First-principles data

compound; space group; experimental value; theory; bulk elastic modulus [GPa]
ullmannite-type NiSbSe; -; -; DFT (r2SCAN); 95
TiSb3(PO4)6; R3; -; r2SCAN+U; 55
As4In2SnZn; I-42m, No. 121; -; r2SCAN+rVV10; 62
AlNi2Tb2; Immm, No. 71; -; DFT (r2SCAN); 96
CoPO4; Pna21; -; r2SCAN+U; 15
BaP; C2/m, No. 12; -; r2SCAN+rVV10; 40
Al4CoIrRh2; R-3m, No. 166; -; DFT (r2SCAN); 205
Ba5Sn4; C2/m, No. 12; -; DFT (r2SCAN); 27
ScNi4Zn8; I4/mmm; -; DFT (r2SCAN); 129
MoTe2; P-6m2, No. 187; MoTe2 (P63/mmc): bulk modulus = 39.41 GPa (powder, synchrotron X-ray diffraction in a diamond anvil cell); r2SCAN+rVV10; 38
CuGa2Hf2Ni3; P3m1, No. 156; -; DFT (r2SCAN); 166
CaCuIrLa; Amm2, No. 38; -; DFT (r2SCAN); 64